First-principles data

[AM05] zinc-blende GaAs [F-43m], at 6 GPa: computed E_gap = 1.04 eV [measured: GaAs (cubic, F-43m) at ambient pressure: band gap 1.35 eV]
[GGA-PBEsol] Hg2STe [P3m1]: computed E_gap = 0.00 eV
[HSE06@PBE] CaF2 [Fm-3m]: computed E_gap = 9.48 eV [measured: band gap 12.0 eV (298 K)]
[WC] CNNaO [R3m], P = 2 GPa: computed E_gap = 4.51 eV
[GGA-PBEsol] WNi [Pm-3m], on the lattice of WMo: computed E_gap = 0.00 eV
[HSE06@PBE] chernovite-(Y) (AsO4Y): computed E_gap = 5.84 eV
[r²SCAN] O3Sc2 [P-3m1]: computed E_gap = 3.97 eV [measured: O3Sc2 (Ia-3): band gap 5.7 eV]
[r²SCAN] Ru3TaTi2 [P4/mmm]: computed E_gap = 0.00 eV
[GGA-PBEsol] CuO2Y [R-3m], with the lattice vectors of LaCuO2: computed E_gap = 2.27 eV [measured: unstrained CuO2Y (phase not stated): optical gap 3.5 eV]
[HSE] Ga3P2Sb [P3m1]: computed E_gap = 0.51 eV [measured: Ga3P2Sb (alloy, F-43m): band gap 1.65 eV (film)]
[WC] Heusler LiPd2Ge [Fm-3m]: computed E_gap = 0.00 eV [measured: band gap 0 eV (a metal, no gap)]
[GGA-PBEsol] hcp Re [P63/mmc], biaxial ε∥ = -3%, (10-10) plane: computed E_gap = 0.00 eV [measured: unstrained Re (P63/mmc): band gap 0 eV (a metal, no gap)]
[PBE0@PBE] C [Fd-3m], (001) in-plane biaxial strain of +1.6%, no out-of-plane cell relaxation: computed E_gap = 5.41 eV [measured: unstrained C (diamond, Fd-3m): band gap 5.5 eV (bulk)]
[HSE] KCdBi [P4/nmm], on the lattice of KCdSb: computed E_gap = 0.00 eV
[HSE] antifluorite Rb2S [Fm-3m], at 6 GPa: computed E_gap = 3.54 eV
[GGA-PBE] wurtzite ZnO [P63mc], -2.4% biaxial strain in the (0001) plane: computed E_gap = 0.70 eV [measured: unstrained ZnO (wurtzite, P63mc): band gap 3.37 eV]
[GGA-PBEsol] Mg2N2Sr [P-3m1], biaxial ε∥ = +1.6%, (0001) plane: computed E_gap = 1.72 eV
[GGA-PBE] HfSi4Ti [F222]: computed E_gap = 0.00 eV
[HSE06@PBE] zinc-blende GaN: computed E_gap = 3.03 eV [measured: band gap 3.3 eV (zincblende, 0 K, direct)]
[r²SCAN] alpha-AlH3, biaxial ε∥ = +2%, (10-10) plane: computed E_gap = 2.68 eV [measured: unstrained AlH3 (R-3c): optical gap 3.72 eV (powder, UV-vis diffuse reflectance absorption edge)]
[GW (G₀W₀@LDA)] rutile F2Mg [P42/mnm], uniaxial strain ∥ [001]: +2%: computed E_gap = 11.57 eV [measured: unstrained F2Mg (P42/mnm): band gap 12.0 eV]
[GGA-PBE] CMoV [P3m1], with the lattice vectors of TaVC: computed E_gap = 0.00 eV [measured: unstrained CMoV (hexagonal): band gap 0 eV (a metal, no gap)]
[LDA] purple plague (Al2Au) [Fm-3m], (001) in-plane biaxial strain of +2%, no out-of-plane cell relaxation: computed E_gap = 0.00 eV [measured: unstrained Al2Au (Fm-3m): band gap 0 eV (a metal, no gap)]
[r²SCAN] AlRuTiW [F-43m]: computed E_gap = 0.00 eV
[HSE06@PBE] antifluorite Li2Se [Fm-3m], at 1.5 GPa: computed E_gap = 3.75 eV
[GW (G₀W₀@PBE)] CsCl-type IRb: computed E_gap = 5.29 eV [measured: IRb (rocksalt, Fm-3m): band gap 6.1 eV]
[GW (G₀W₀@PBE)] rock-salt SSr, P = 3 GPa: computed E_gap = 3.92 eV [measured: SSr (Fm-3m) at ambient pressure: band gap 4.1 eV]
[rev-vdW-DF2] CaC2-I [I4/mmm]: computed E_gap = 1.23 eV
[LDA] CdMgSe2 [R-3m], with the lattice vectors of MgZnSe2: computed E_gap = 0.51 eV
[GGA-PBE] AgTaO3 [R-3c]: computed E_gap = 1.88 eV
[GGA-PBE] MgSe2Zn [P63mc]: computed E_gap = 1.64 eV
[LDA] NbTa [Pm-3m]: computed E_gap = 0.00 eV